Crystal, Space group, System, measured, Method, Result
ordered ZnS0.2Se0.8, #82, -, "ZnS0.2Se0.8 (P63mc): band gap = 2.84 eV (nanostructure, UV-vis absorption edge)", GGA-PBEsol, calculated widest gap near the Fermi level 1.389 eV; calculated gap between filled and empty levels 1.389 eV
Ag2GeMgS4, #31, "Pb_Ag center, doped with 12.5% lead", -, r2SCAN meta-GGA, calculated widest gap near the Fermi level 1.197 eV; calculated gap between filled and empty levels 0.000 eV
ordered WS0.5Se1.5, #156, -, -, rVV10, calculated widest gap near the Fermi level 0.648 eV; calculated gap between filled and empty levels 0.648 eV
ordered ZrS1.75Se0.25, -, "Cl_S center (site 3 of 3) in a sheet, 1 out of 21", -, HSE06 hybrid DFT, calculated widest gap near the Fermi level 1.788 eV; calculated gap between filled and empty levels 0.000 eV
Ga2MnS2Se2, #1, "neutral V_Se center (site 1 of 2), 35-atom simulation cell", -, HSE06 hybrid DFT, calculated widest gap near the Fermi level 2.754 eV; calculated gap between filled and empty levels 2.754 eV; net spin moment of the cell 25 μB; largest spin moment on one atom 4.526 μB
NaO2Y, #15, "neutral H_i center, 32-atom simulation cell", -, HSE06 hybrid DFT, calculated widest gap near the Fermi level 4.257 eV; calculated gap between filled and empty levels 1.129 eV; net spin moment of the cell 1 μB; largest spin moment on one atom 0.100 μB
Pb3Cd3S5Se, P1, "neutral Cd-on-Pb antisite (site 2 of 3), 24-atom cell", -, r2SCAN meta-GGA, calculated widest gap near the Fermi level 1.163 eV; calculated gap between filled and empty levels 1.163 eV
Y2C3N6, R-3c, "In substituting for Y, 1 in 8", -, B3LYP, calculated widest gap near the Fermi level 4.931 eV; calculated gap between filled and empty levels 4.931 eV